Computed values

GGA-PBE run on rock salt aluminium arsenide in #225, (001) slab, film thickness 13.1 Å finished: density of states within about 0.2 eV of the Fermi energy = 0.390 states/eV per atom
PET-MAD-S 1.6+D3(BJ) (machine-learned potential) run on trigonal Cd₅HgTe₆ in #156, Te(Cd)⁰ defect (site 2 of 5), relative to the pure elements, supercell of 36 atoms finished: E_form = 2.50 eV
SevenNet-l3i5 (machine-learned potential) run on orthorhombic MoPt₂Si₃ in #26, V(Pt)⁰ defect (5-fold site), relative to the pure elements, supercell of 24 atoms finished: E_form = 1.72 eV
r²SCAN+D3(BJ) run on monoclinic YTaSe₂S₄ in #6 finished: cell volume per atom = 21.8 Å³/atom
MACE-MPA-0 (machine-learned potential) run on monoclinic BaCaAl₇Ga in #3 finished: Hill shear modulus = 22.34 GPa, modulus of elasticity (Hill average) = 58.56 GPa, frequency of the highest optical mode at Γ in the computed cell = 333.3 cm-1, ΔH_mix relative to BaCaAl₈ (Cmmm) and BaCaGa₈ (Cmmm) = 7.080 meV atom⁻¹
GGA-PBE run on orthorhombic W₂MoSi₆ in #21, (001) slab, film thickness 13.3 Å finished: work function φ = 4.27 eV
MEAM (force field) run on hexagonal close-packed iridium finished: cell volume per atom = 14.2 Å³/atom [expt.: Ir (Fm-3m): volume = 14.15 Å³/atom (diffraction)]
GGA-PBEsol run on rhombohedral Ga₂AlInO₆ in #146, V(Ga)⁰ defect (site 2 of 2), relative to the pure elements, supercell of 40 atoms finished: E_form = 9.41 eV
r²SCAN run on HfSnSi2O8 in Cm (remark: doubtful: it includes the strain energy of another functional's geometry) finished: formation energy per atom = -2.78 eV/atom
GGA-PBEsol run on tetragonal strontium titanium oxide in #140 finished: a-axis lattice constant = 5.498 Å, c = 7.824 Å, ρ = 5.152 g/cm³, average nearest-neighbor distance ⟨d_NN⟩ = 2.089 Å, shortest interatomic distance d_min = 1.953 Å [expt.: a = 5.507, c = 7.796 Å (50 K); SrTiO3 (Pm-3m): density = 5.13 g/cm³ (synthetic)]
GGA-PBEsol run on vacancy-ordered double perovskite rubidium chloroplatinate finished: formation energy per atom = -1.31 eV/atom [expt.: formation enthalpy = -1245.6 kJ/mol (298 K)]
r²SCAN+D3(BJ) run on monoclinic ordered In₀.₅Ga₀.₅N in #12 (remark: doubtful) finished: hole conductivity effective mass (directional harmonic mean) = 0.603 mₑ
GGA-PBEsol run on CoNiSi4 in Pmmn, (100) surface, 3.8 Å film finished: work function φ = 4.71 eV
GGA-PBEsol run on PbGe7 in Pmm2, Sb substituting for Ge (site 4 of 5), 1 in 28 finished: density of states within about 0.4 eV of the Fermi energy = 0.152 states/eV per atom
vdW-DF-cx run on LaYCl6 in P-6 finished: Debye temperature Θ_D from the average sound velocity = 271.1 K
DFT-LDA run on Sn2Pt2S7Se in Cm, sheet, 2 layers (remark: doubtful) finished: ionization potential = 6.50 eV
PBEsol+D3(BJ) run on Bi2Sb2SeTe5 in P1 finished: cell volume per atom = 31.0 Å³/atom
GGA-PBE run on orthorhombic W₂FeB₂ in #71 finished: cell volume per atom = 10.4 Å³/atom
r²SCAN run on body-centered cubic columbium, W(Nb) defect, 1/32 substitution finished: substitutional energy = -0.06 eV
PET-OMAD-S (machine-learned potential) run on body-centered cubic elemental potassium, (111) slab, film thickness 12.2 Å finished: surface energy per unit area = 0.11 J/m^2 [expt.: K (Im-3m): mean surface energy = 0.12 J/m²]
GGA-PBEsol run on trigonal Mn₂ZnTe₃ in #164, Mn(Te)⁰ defect (next to 3 Mn and 3 Zn), periodic cell with 24 atoms finished: density of states within about 0.4 eV of the Fermi energy = 0.632 states/eV per atom, spin polarization P close to the Fermi level = -16.70 %, total spin moment per cell = 32.81 Bohr magnetons, largest atomic spin magnetic moment = 3.806 Bohr magnetons
r²SCAN run on orthorhombic AgCuAl₂ in #44, (100) slab, film thickness 8.7 Å finished: work function φ = 4.16 eV
DFT-LDA run on NbMoS4 in C2/m, sheet, 2 layers finished: cleaving energy = 0.35 J/m^2
GGA-PBEsol run on β-Ag2Te in P21/c, (001) surface, 11.4 Å film finished: average nearest-neighbor distance ⟨d_NN⟩ = 2.753 Å, geometric slab thickness excluding atomic radii = 9.266 Å, shortest interatomic distance d_min = 2.697 Å
GGA-PBEsol run on trigonal As₅SbSe₂Te₇ in #156 finished: a-axis lattice constant = 4.015 Å, c = 28.62 Å
r²SCAN0 run on rhombohedral SnGeSSe in #160, V(Ge)⁰ defect, periodic cell with 28 atoms (remark: doubtful: the k-mesh, or the interpolation on it, may be too coarse) finished: calculated widest band gap in the vicinity of the Fermi level = 0.585 eV, calculated energy gap between occupied and unoccupied states = 0.585 eV
GGA-PBE run on antifluorite dimagnesium stannide in #225, Mgᵢ⁰ defect, periodic cell with 24 atoms finished: density of states within about 0.4 eV of the Fermi energy = 0.195 states/eV per atom
r²SCAN run on tetragonal hafnium dioxide, (100) slab, film thickness 7.1 Å finished: ionization potential = 6.12 eV
GGA-PBEsol run on tetragonal BaSnO₂ in #99, In(Ba) defect, doped with 12.5% indium finished: a-axis lattice constant = 4.121 Å, c = 4.361 Å, average nearest-neighbor distance at the 4-coordinate dopant site = 2.242 Å, relative change in volume per atom = 2.365 %
GGA-PBEsol run on Mo₃S₄Te₂, atomically thin sheet finished: a-axis lattice constant = 3.254 Å, unit-cell parameter b = 16.79 Å, thickness between the outermost atoms = 3.519 Å
r²SCAN+D4 run on monoclinic BiSb₃Te₆ in #6, atomically thin sheet, layer number N = 1 finished: electron affinity (EA) = 4.13 eV
PBE+D3(BJ) run on wurtzite cadmium monoxide in #186, (101̄0) slab, film thickness 6.3 Å (remark: doubtful: it includes the strain energy of another functional's geometry) finished: surface energy per unit area = 1.03 J/m^2 [expt.: CdO (Fm-3m): mean surface energy = 0.5 J/m² (rough surface enthalpy from heat of dissolution of powder, heat of solution calorimetry)]